Computed values

[LDA] NaSbTe₂(112̄0) slab (R3̄m), 8.7 Å thick film: ionization energy = 4.8 eV
[PBE+D3] wurtzite-derived MgGeN₂(010) slab, 6.6 Å thick film: ionization energy = 5.2 eV
[PBE+D3(BJ)] LiBeP(100) slab (P4/nmm), 5.4 Å thick film: E_vac − E_CBM = 3.7 eV
[GFN1-xTB (tight binding)] w-BN (P63mc): mean atomic volume = 6 A^3/atom; vs lab value: BN (F-43m): volume 5.91 Å³/atom (diffraction)
[HSE06] ZrO₂(010) slab (Pnma), 6.0 Å thick film: ionization energy = 8.5 eV
[PBEsol] LaI(112̄0) slab (P6₃/mmc), 4.0 Å thick film (remark: doubtful: the cell's symmetry or starting geometry may have kept it from a lower structure): density of electronic states g(E) within roughly 0.2 eV on either side of the Fermi level = 2.109 states/eV per atom
[rev-vdW-DF2] SbAsO₄ (P2₁/m): calculated VBM–CBM gap = 3.0 eV
[PBEsol] BaSrCl₄(101) slab (P4/mmm), 8.2 Å thick film: surface energy σ = 0.2 J m⁻²
[PBEsol] 4H-ZnSe (P63mc), (10-10) surface, 6.9 Å film: E_vac − E_CBM = 4.1 eV; vs lab value: ZnSe (F-43m): electron affinity 4.09 eV (approximate value)
[PET-OMAD-S (machine-learned potential)] Hf₃TiC₂N₂ (P4mm): G_VRH = 167.8 GPa, isotropic Young's modulus in the Voigt–Reuss–Hill (VRH) scheme = 409.4 GPa, C11 = 458.7 GPa, C12 = 176.1 GPa, C13 = 93.08 GPa, C33 = 554.2 GPa
[PBEsol] InAl2P2As (Imm2), (100) surface, 4.0 Å film: surface energy σ = 0.7 J m⁻²
[PET-OMat-S (machine-learned potential)] MgHgZnTe₃ (P3m1): compression modulus = 36 GPa